Formula	Symmetry	Case	Functional	Remark	Result	expt.
FrRbK2OCl2	I4mm	-	r2SCAN meta-GGA	-	mass per unit volume 3.428 g cm⁻³; ⟨dNN⟩ 2.863 Å; unit-cell parameter a 5.162 Å; cell length c 17.22 Å; average nearest-neighbor distance at the 9-coordinate Cl site 3.560 Å	-
V2MoCr	Fm-3m	+0.75% strain applied along the [110] axis	GGA-PBEsol	-	electronic density of states near the Fermi level (within about 0.2 eV) 0.802 states/eV per atom; Fermi-surface average of vF 5.323 10⁵ m/s	-
L10 VPt	-	-	optB86b-vdW	without LO-TO splitting	ω_max(Γ) 228 cm^-1	-
B3GaSb4	P3m1	-	MGGAC	-	electronic density of states near the Fermi level (within about 0.2 eV) 0.082 states/eV per atom	-
Sc2SbAs	P4/mmm	-	GGA-PBEsol	-	cell volume per atom 22.3 Å³/atom	-
Co4AlInGaGe	Pmm2	-	r2SCAN+rVV10	-	enthalpy of formation -0.10 eV atom⁻¹	-
Ti2PtS4Se2	P3m1	at the lattice parameters of Hf2PtS4Se2	HSE06+D3(BJ)	-	theoretical direct band gap 0.433 eV	-
MgHfPtPd	F-43m	-	SevenNet-l3i5 (machine-learned potential)	-	minimum optical phonon frequency ω_min at the Γ point (imaginary modes negative) 56.34 cm^-1	-
Ca3ZnSn2	P4/mmm	-	GGA-PBEsol	-	cell volume per atom 25.9 Å³/atom	-
digallium pentatelluride	I4/m	[100] axis strained by +2.25%, remaining dimensions unchanged	HSE06 hybrid DFT	-	theoretical direct band gap 1.746 eV; elastic strain energy 1.846 meV per atom; σ (uniaxial, tension positive) 0.784 GPa	Ga2Te5 (I4/m): smallest direct gap 1.36 eV (film, optical absorption corrected for scattering)
Sc2AlN3	Immm	at 2.5 GPa	GGA-PBEsol	-	d_max from N to its first coordination shell 2.226 Å; relative change in volume ΔV/V0 -1.096 %	-
Ba2Zn2SiPb	P-6m2	-	r2SCAN meta-GGA	-	unit-cell parameter a 4.574 Å; cell length c 9.949 Å; mass per unit volume 5.903 g cm⁻³; ⟨dNN⟩ 2.941 Å; shortest Si–X distance (X in the first shell) 2.641 Å; d_max from Si to its first coordination shell 2.641 Å	-
Nb2Pt3	I4/mmm	on the lattice of Hf2Pt3	HSE06 hybrid DFT	without LO-TO splitting	ω_max(Γ) 207 cm^-1	-
Zr2Al	I4/mmm	-	r2SCAN meta-GGA	-	mass per unit volume 5.590 g cm⁻³; ⟨dNN⟩ 2.988 Å; unit-cell parameter a 3.101 Å; cell length c 12.94 Å; average nearest-neighbor distance at the 8-coordinate Zr site 3.045 Å	Zr2Al (phase not stated): density 5.654 g/cm³ (X-ray density)
In4P3N	Cm	-	GGA-PBEsol	-	cell volume per atom 22.6 Å³/atom	-
RbLiO	P4/nmm	-	GGA-PBEsol	doubtful	theoretical direct band gap 0.788 eV	-
Ga3PSb2	Pmm2	-	CAM-B3LYP	-	theoretical direct band gap 2.930 eV	-
InGaZnO4	R3m	-1% biaxial strain in the (11-20) plane	r2SCAN meta-GGA	-	theoretical band gap 1.75 eV	unstrained InGaZnO4 (phase not stated): band gap 3.4 eV
CdHfN2	R-3m	+1.6% biaxial strain in (0001), no Poisson relaxation	HSE06 hybrid DFT	-	theoretical direct band gap 3.129 eV; elastic strain energy 10.20 meV per atom; mean in-plane stress σ∥ (positive = tensile) 8.069 GPa	-
Ba2CaB2O6	R-3m	-	GGA-PBEsol	-	minimum optical phonon frequency ω_min at the Γ point (imaginary modes negative) 54.53 cm^-1; relative permittivity εr (electronic contribution, averaged over directions) 3.525; orientation-averaged phonon thermal conductivity at 300 K 1.450 W/m·K; lattice thermal conductivity (κxx + κyy + κzz)/3 at 300 K with one isotope per element 1.457 W/m·K; static refractive index n(0) averaged over directions 1.877; double refraction (ne − no) -0.145	-
rock-salt baria	Fm-3m	-	r2SCAN meta-GGA	-	highest zone-center phonon frequency of the computed cell 189.1 cm^-1	-
Al4P2AsSb	I-4	-	HSE06 hybrid DFT	-	highest zone-center phonon frequency of the computed cell 426.3 cm^-1	-
K2S2O5	P21/m	-2.25% (001) biaxial strain	HSE06 hybrid DFT	-	cell volume per atom 18.1 Å³/atom	unstrained K2S2O5 (P21/m): volume 17.50 Å³/atom (diffraction)
Ba3GeS5	P-43m	-	PBEsol+D3	-	theoretical band gap 2.38 eV	Ba3GeS5 (orthorhombic, Pnma): band gap 3.0 eV (single crystal)
Au2HgPbTe4	I-42m	-	GGA-PBEsol	-	K0 48 GPa	-
potassium metaaluminate	Pna21	-	GGA-PBEsol	-	enthalpy of formation -2.59 eV atom⁻¹	KAlO2 (Pbca): formation enthalpy -1141 kJ/mol (298 K)
Ag3Zn	I4/mmm	-	r2SCAN+rVV10	-	electronic density of states near the Fermi level (within about 0.2 eV) 0.259 states/eV per atom; Fermi-surface average of vF 14.04 10⁵ m/s	-
PtZnC4N4	P42/mcm	-	GGA-PBEsol	without LO-TO splitting	ω_max(Γ) 2248 cm^-1	-
ScSbS2	P1	at the lattice parameters of ScBiS2	HSE06 hybrid DFT	-	theoretical band gap 1.72 eV	-
BaSr2ZnSi2O8	P-3m1	-1.5% (11-20) biaxial strain	r2SCAN meta-GGA	-	minimum optical phonon frequency ω_min at the Γ point (imaginary modes negative) 39.73 cm^-1; relative permittivity εr (electronic contribution, averaged over directions) 3.281; static refractive index n(0) averaged over directions 1.812	-
La3P2S	P-3m1	-	r2SCAN+rVV10+SOC	-	cell volume per atom 26.9 Å³/atom	-
LiCa2AgF6	R3	-	PET-MAD-S 1.6 (machine-learned potential)	-	K0 58 GPa	-